1. InAl2PSb2 [Imm2]: HSE06 unit cell dimension a 4.302 angstrom, b lattice parameter 12.78 angstrom, c lattice constant 6.069 angstrom, density 4.410 g cm⁻³, nearest-neighbor distance averaged over all atoms 2.503 angstrom, average distance between In and its 4 nearest neighbours 2.708 angstrom
2. CdTlN3O6 [R3]: r2SCAN unit cell dimension a 7.614 angstrom, c lattice constant 9.151 angstrom, density 4.931 g cm⁻³, nearest-neighbor distance averaged over all atoms 1.511 angstrom [measured: a = 7.622 Å (295 K, X-ray powder diffraction)]
3. hexagonal boron nitride: r2SCAN+rVV10 unit cell dimension a 2.502 angstrom, c lattice constant 6.460 angstrom, density 2.353 g cm⁻³, nearest-neighbor distance averaged over all atoms 1.445 angstrom, shortest B–neighbor distance in the first coordination shell 1.445 angstrom, distance from boron to the furthest atom in its first coordination sphere 1.445 angstrom [measured: a = 2.51, c = 6.69 Å (hexagonal, graphite-like (B12)), density = 2.25 g/cm³ (hexagonal, theoretical)]
4. ordered ZnS0.4Se0.2Te0.4 [Cm]: r2SCAN unit cell dimension a 13.47 angstrom, b lattice parameter 4.064 angstrom, c lattice constant 9.916 angstrom, density 5.117 g cm⁻³, nearest-neighbor distance averaged over all atoms 2.412 angstrom, interaxial angle β in the conventional cell 119.9 °
5. Rh4AgLi [Pmmm]: r2SCAN unit cell dimension a 2.722 angstrom, b lattice parameter 3.798 angstrom, c lattice constant 8.128 angstrom, density 10.40 g cm⁻³, nearest-neighbor distance averaged over all atoms 2.529 angstrom, shortest Li–neighbor distance in the first coordination shell 2.453 angstrom
6. Ag10InSn [C2/m], -1.5% (001) biaxial strain: r2SCAN unit cell dimension a 8.367 angstrom, b lattice parameter 8.352 angstrom, c lattice constant 6.539 angstrom, density 10.06 g cm⁻³, nearest-neighbor distance averaged over all atoms 2.909 angstrom, shortest Sn–neighbor distance in the first coordination shell 2.950 angstrom
7. calcium peroxide [Immm], -1.5% (100) biaxial strain: r2SCAN unit cell dimension a 4.063 angstrom, b lattice parameter 4.123 angstrom, c lattice constant 4.512 angstrom, density 3.167 g cm⁻³, nearest-neighbor distance averaged over all atoms 1.795 angstrom, shortest O–neighbor distance in the first coordination shell 1.503 angstrom [measured: unstrained CaO2 (I4/mmm): density = 3.23 g/cm³]
8. zinc indium selenide [P-42m], +1% (001) biaxial strain: HSE06 unit cell dimension a 5.866 angstrom, c lattice constant 5.671 angstrom, density 5.199 g cm⁻³, nearest-neighbor distance averaged over all atoms 2.525 angstrom, shortest In–neighbor distance in the first coordination shell 2.609 angstrom, distance from indium to the furthest atom in its first coordination sphere 2.609 angstrom [measured: unstrained ZnIn2Se4 (tetragonal): density = 5.36 g/cm³ (directly measured)]
9. ordered Hg0.5Cd0.5Se [Cm], at 4 GPa: r2SCAN unit cell dimension a 14.13 angstrom, b lattice parameter 4.268 angstrom, c lattice constant 7.356 angstrom, density 7.162 g cm⁻³, nearest-neighbor distance averaged over all atoms 2.601 angstrom, average nearest-neighbor distance at the 4-coordinate Cd site 2.597 angstrom
10. Rb2PdF2Cl2 [Pmm2]: r2SCAN unit cell dimension a 3.926 angstrom, b lattice parameter 6.781 angstrom, c lattice constant 6.774 angstrom, density 3.556 g cm⁻³, nearest-neighbor distance averaged over all atoms 2.348 angstrom
11. LaPdZn2Al [Imm2]: PBEsol unit cell dimension a 4.085 angstrom, b lattice parameter 4.281 angstrom, c lattice constant 10.97 angstrom, density 6.979 g cm⁻³, nearest-neighbor distance averaged over all atoms 2.654 angstrom
12. LaAu4 [I4/mmm]: r2SCAN unit cell dimension a 6.652 angstrom, c lattice constant 4.914 angstrom, density 14.16 g cm⁻³, nearest-neighbor distance averaged over all atoms 2.775 angstrom, average distance between Au and its 9 nearest neighbours 3.003 angstrom
13. BaPdZnAl [R3m]: PBEsol unit cell dimension a 4.354 angstrom, c lattice constant 17.55 angstrom, density 5.812 g cm⁻³, nearest-neighbor distance averaged over all atoms 2.757 angstrom
14. Mg2ZnO3 [P3m1]: r2SCAN unit cell dimension a 3.267 angstrom, c lattice constant 15.32 angstrom, density 3.799 g cm⁻³, nearest-neighbor distance averaged over all atoms 1.971 angstrom, shortest Mg–neighbor distance in the first coordination shell 1.960 angstrom, distance from magnesium to the furthest atom in its first coordination sphere 1.985 angstrom
15. ordered ScTe0.5S0.5 [P63/mmc], -3.6% (0001) biaxial strain: r2SCAN unit cell dimension a 3.713 angstrom, c lattice constant 13.48 angstrom, density 5.149 g cm⁻³, nearest-neighbor distance averaged over all atoms 2.644 angstrom, shortest Sc–neighbor distance in the first coordination shell 2.551 angstrom, distance from scandium to the furthest atom in its first coordination sphere 2.551 angstrom
16. ordered Cd0.6Zn0.4S0.2Se0.8 [R3m]: r2SCAN unit cell dimension a 4.156 angstrom, c lattice constant 51.41 angstrom, density 5.285 g cm⁻³, nearest-neighbor distance averaged over all atoms 2.515 angstrom